Computed values

Calculations on RbBaSb [#216] with r2SCAN meta-GGA yield a CBM effective mass of 0.24 m_e. Calculations on Zn2CdHgS3Se [#6] with r2SCAN+D4 yield a m_h* (harmonic average over directions) of 0.322 m_e and a mixing energy relative to Cd3HgS3Se and Zn3HgS3Se in the Pm structure of -6.000 meV per atom. With PET-MAD-S 1.6 (machine-learned potential), we obtain for Pd5SnAs [#123] a bulk elastic modulus of 138 GPa. Calculations on HfNiBi [#216] with r2SCAN meta-GGA yield an average DOS within approximately ±0.2 eV of the Fermi level of 0.568 states/eV per atom and a ⟨v_F⟩ of 5.131 10⁵ m/s. With HSE06 hybrid DFT, we obtain for AlB2N3 [#156] a calculated E_g^dir of 5.803 eV. Calculations on AgPbTeF [#129] with SevenNet-l3i5 (machine-learned potential) yield a volume per atom of 23.6 Å³ per atom. Calculations on MgYNO [#123] with TM yield a CBM effective mass of 0.27 m_e. With MACE-MPA-0 (machine-learned potential), we obtain for InGaS3 [P63/mmc] a minimum optical phonon frequency ω_min at the Γ point (imaginary modes negative) of -106.0 cm-1. With HSE06 hybrid DFT, we obtain for In4GaAs5 [I-4] a CBM effective mass of 0.03 m_e. With PET-OMAD-S (machine-learned potential), we obtain for In4BiSb2Se [#121] (+2% biaxial strain in the (100) plane, other dimensions held) a minimum optical phonon frequency ω_min at the Γ point (imaginary modes negative) of 38.21 cm-1. With WC, we obtain for BaPdP [#194] a C33 of 111.6 GPa, a C44 of 31.13 GPa, a Hill-averaged Poisson ratio of 0.324, a polycrystalline longitudinal elastic wave velocity v_l of 4.335 km/s, a transverse acoustic velocity v_T in polycrystalline form of 2.212 km/s and an elastic Debye temperature θ_D of 256.7 K. Calculations on Hg6S3Se2Te [#157] with Stillinger-Weber (force field) yield a minimum optical phonon frequency ω_min at the Γ point (imaginary modes negative) of 48.11 cm-1. Calculations on RaPdO3 [P63mc] with r2SCAN meta-GGA yield a volume per atom of 15.8 Å³ per atom. With rSCAN, we obtain for Li2SrCaSb2 [#164] a calculated E_g^dir of 1.385 eV. With r2SCANh, we obtain for Ba2Zn2AsSbF2 [#99] a calculated electronic band gap of 0.65 eV. With PET-MAD-S 1.6 (machine-learned potential), we obtain for TaRuGe [#187] an E_f of -0.38 eV per atom. With HSE06 hybrid DFT, we obtain for RbICl2 [#194] a calculated density of 2.452 g/cm3, an average nearest-neighbour interatomic distance of 2.754 Å, a lattice constant a of 5.338 Å, a lattice parameter c of 15.55 Å and an average nearest-neighbor distance at the 6-coordinate Rb site of 3.358 Å. Calculations on GaCuO2 [#12] with vdW-DF-C09 yield a calculated electronic band gap of 0.86 eV. In experiments on GaCuO2 (Pna21), the band gap is 1.47 eV (powder, diffuse reflectance absorption edge). Calculations on Cu2Ni [#63] with r2SCAN meta-GGA yield a calculated density of 9.301 g/cm3, an average nearest-neighbour interatomic distance of 2.468 Å, a lattice constant a of 7.485 Å, a b lattice parameter of 4.322 Å, a lattice parameter c of 4.101 Å and an average nearest-neighbor distance at the 12-coordinate Ni site of 2.496 Å. Calculations on MgGeN2 [R3m] (-0.5% uniaxial strain along [0001]) with r2SCAN meta-GGA (remark: without LO-TO splitting) yield a highest-frequency Γ mode without LO–TO splitting of 839 cm-1. Calculations on Au2CdSnSe4 [#121] with vdW-DF-cx yield a minimum optical phonon frequency ω_min at the Γ point (imaginary modes negative) of -37.89 cm-1. With PBEsol+SOC, we obtain for LaYGaZn [#216] a calculated electronic band gap of 0.00 eV. Calculations on Ni2Ga2Si [#164] with DFT-LDA yield a calculated electronic band gap of 0.00 eV. With HSE06 hybrid DFT, we obtain for Cu [Fm-3m] a volume per atom of 12.0 Å³ per atom. When it is measured, the volume is 11.58 Å³/atom (diffraction).